[HISS] ScAuSe2 in R3m: theoretical band gap = 1.4 eV
[HISS] AgSn4 in I4/mmm: theoretical band gap = 0.0 eV
[GGA-PBEsol] Y2Ag2Te in P-6m2, no. 187: theoretical band gap = 0.0 eV
[rMS-RPBEl] 1T-titanium diselenide, +3% shear strain between [1-100] and [0001]: theoretical band gap = 0.0 eV; vs expt.: unstrained TiSe2 (1T, normal (undistorted) phase, P-3m1): band gap = 0.08 eV (single crystal, ARPES)
[HSE] SrAg5 in P6/mmm, no. 191, +3% biaxial strain in the (11-20) plane, other dimensions held: theoretical band gap = 0.0 eV
[HSE06+D3(BJ)] 1T-hafnium disulphide in P-3m1, no. 164: theoretical band gap = 1.8 eV; vs expt.: band gap = 2.0 eV (1T layered)
[r²SCAN] TiOsTe in F-43m, no. 216, on the lattice of TiFeTe: theoretical band gap = 1.1 eV
[r²SCAN+rVV10] SrNbNO2 in I4cm, no. 108, -0.5% uniaxial strain along [110]: theoretical band gap = 1.7 eV; vs expt.: unstrained SrNbNO2 (alloy, I4/mcm): band gap = 1.9 eV (optical absorption edge)